First-principles data

Measurements on InP (F-43m) find a band gap of 1.35 eV (sphalerite, at Γ). With HSE06, we obtain for zinc-blende InP (space group F-43m) (on the r2SCAN+rVV10 structure) a calculated band gap of 1.42 eV. In experiments on SnNb2O6 (C2/c), the volume is 12.87 Å³/atom (diffraction). With AM05, we obtain for foordite (SnNb2O6) a volume of 13.0 Å³/atom. As measured, Ag2WO4 (Fd-3m) has a band gap of 3.21 eV (powder, diffuse reflectance). Calculations on gamma-Ag2WO4 (space group Fd-3m) (using the r²SCAN-relaxed structure) with r2SCAN with independent particles and HSE06's gap, where absorption reaches 1 per μm yield a calculated optical gap of 4.29 eV. With HSE06, we obtain for 211 MAX phase Nb2AlC a formation energy of -0.66 eV/atom. Calculations on MnSiO3 (space group P21/c) with revPBE (remark: in its own antiferromagnetic order) yield a magnetic moment of 0.00 μB/atom. Calculations on hercynite (FeAl2O4) with vdW-DF3-opt2 (remark: in its own antiferromagnetic order) yield a magnetic moment of 0.00 μB/atom. Experimentally, LiBa4Ga5Se12 (P-421c) has a = 13.591, c = 6.515 Å (93 K, diffraction). With HSE06+D3, we obtain for LiBa4Ga5Se12 (space group P-421c) a lattice constant a of 13.441 Å and a lattice constant c of 6.443 Å. As measured, CsErZnSe3 (Cmcm) has a volume of 29.45 Å³/atom (153 K, diffraction). With PBEsol, we obtain for CsErZnSe3 (space group Cmcm) a volume of 28.8 Å³/atom.